With r²SCAN+D3(BJ), we obtain for Hf2S2SeTe (Cm) an energy of formation of -1.56 eV per atom.

Calculations on MoTi<sub>3</sub>Si<sub>2</sub>Ge<sub>2</sub> (Pmm2) with DFT (r2SCAN) yield an energy of formation of -0.37 eV per atom.

As measured, SbTeI (C2/m) has a formation enthalpy of -55.9 kJ/mol (at 298 K, by electromotive force measurements). Calculations on antimony telluroiodide (P2<sub>1</sub>/c) with PBE+D3(BJ) yield an energy of formation of -0.33 eV per atom.

Calculations on Sn<sub>6</sub>S<sub>3</sub>Se<sub>2</sub>Te (P4/mmm) with SevenNet-l3i5 (machine-learned potential) yield an energy of formation of -0.36 eV per atom.

With DFT (PBEsol), we obtain for In<sub>5</sub>NP<sub>3</sub>As (Cc) (Cc order with 42% unlike pairs) (remark: doubtful: it includes the strain energy of another functional's geometry) an energy of formation of -0.09 eV per atom.

Calculations on Pb<sub>2</sub>ZrSnO<sub>6</sub> (P4/mmm) with revPBE (remark: doubtful: it includes the strain energy of another functional's geometry) yield an energy of formation of -1.75 eV per atom.

Calculations on TaRhCo<sub>2</sub> (P4/mmm) with PET-OMat-S (machine-learned potential) yield an energy of formation of -0.34 eV per atom.

Calculations on Fe<sub>3</sub>GaP (Pm-3m) with PET-OMat-S (machine-learned potential) yield an energy of formation of 0.20 eV per atom.

Calculations on Ag<sub>2</sub>CuSn<sub>3</sub> (P6<sub>3</sub>/mmc) with MACE-MPA-0 (machine-learned potential) yield an energy of formation of 0.02 eV per atom.

With PBE+U, we obtain for CsRb<sub>2</sub>V<sub>2</sub>F<sub>9</sub> (P6<sub>3</sub>/mmc) an energy of formation of -3.18 eV per atom.

With DFT (r2SCAN), we obtain for Sn<sub>2</sub>HfTiO<sub>6</sub> (I4mm) an energy of formation of -2.54 eV per atom.

Calculations on HfZr<sub>3</sub>Si<sub>4</sub>Se<sub>4</sub> (I4mm) with SCAN (remark: doubtful: it includes the strain energy of another functional's geometry) yield an energy of formation of -1.14 eV per atom.

Measurements on MgO (NaCl type, Fm-3m) find a formation enthalpy of -601.7 kJ/mol (298 K). With DFT (PBEsol), we obtain for magnesium oxide (F-43m) an energy of formation of -2.64 eV per atom.

Calculations on CuTa<sub>2</sub>P<sub>3</sub>F<sub>3</sub> (Cm) with r²SCAN+rVV10 yield an energy of formation of -1.19 eV per atom.

With DFT (PBEsol), we obtain for ZrGe2SiO8 (Amm2) (remark: doubtful: it includes the strain energy of another functional's geometry) an energy of formation of -2.31 eV per atom.

Calculations on Al4P3Sb (Amm2) with PET-OMAD-S (machine-learned potential) yield an energy of formation of -0.40 eV per atom.

With MACE-MPA-0 (machine-learned potential), we obtain for ZnSiTe<sub>3</sub> (R3c) an energy of formation of 0.00 eV per atom.

As measured, PI3 (P63) has a formation enthalpy of -46 kJ/mol (298 K, relative to white phosphorus). With r²SCAN+D3(BJ), we obtain for phosphorus triiodide (P6<sub>3</sub>) an energy of formation of -0.33 eV per atom.

Calculations on CaPbSn<sub>2</sub>Se<sub>6</sub> (P4/mmm) with PET-OMat-S (machine-learned potential) yield an energy of formation of -0.28 eV per atom.

With DFT (PBE), we obtain for Zn4S2SeTe (P3m1) an energy of formation of -0.64 eV per atom.

Calculations on WMo<sub>3</sub>N<sub>4</sub> (P3m1) (P3m1 order with 12% unlike pairs) with DFT (PBE) (remark: doubtful: it includes the strain energy of another functional's geometry) yield an energy of formation of -0.35 eV per atom.

With DFT (PBE), we obtain for PbSi<sub>9</sub> (I-4) an energy of formation of 0.12 eV per atom.

Calculations on ZrW<sub>2</sub>N<sub>3</sub> (P-3m1) with DFT (PBEsol) yield an energy of formation of -0.65 eV per atom.

With DFT (PBE), we obtain for Pt2SSe (P-6m2) an energy of formation of 0.03 eV per atom.

Calculations on GeSiCSn (R3m) with rev-vdW-DF2 yield an energy of formation of 0.42 eV per atom.

Calculations on NiNbO<sub>4</sub> (P2/c) with DFT (r2SCAN) yield an energy of formation of -2.07 eV per atom.

Calculations on Co4CdB4Pb (Cmmm) with DFT (PBE) yield an energy of formation of 0.01 eV per atom.

With PET-OMat-S (machine-learned potential), we obtain for ordered TaW0.5Mo0.5P2 (Pm, No. 6) an energy of formation of -0.62 eV per atom.

Calculations on KLaTi<sub>2</sub>O<sub>6</sub> (P4/mmm) with optB88-vdW (remark: doubtful: it includes the strain energy of another functional's geometry) yield an energy of formation of -3.40 eV per atom.

With PET-OMAD-S (machine-learned potential), we obtain for PbHgSTe (P4/mmm) an energy of formation of -0.24 eV per atom.

With SevenNet-0 (machine-learned potential), we obtain for Cs<sub>2</sub>LuTa<sub>2</sub>O<sub>8</sub> (P4/mmm) an energy of formation of -2.52 eV per atom.

Calculations on Ag2Cu7Sn2Sb (P3m1) with WC yield an energy of formation of 0.11 eV per atom.